| Formula | Symmetry | System | Functional | Result | measured |
|---|---|---|---|---|---|
| 21R-SiC | R3m | +2.4% biaxial strain in the (0001) plane | PBE | mean atomic volume 11.0 Å^3/atom | unstrained SiC (P3m1): volume 10.34 Å³/atom (diffraction) |
| Co$_4$InFeO$_7$ | No. 194 | - | PBE+U | magnetization M 0.00 μ_B/atom | - |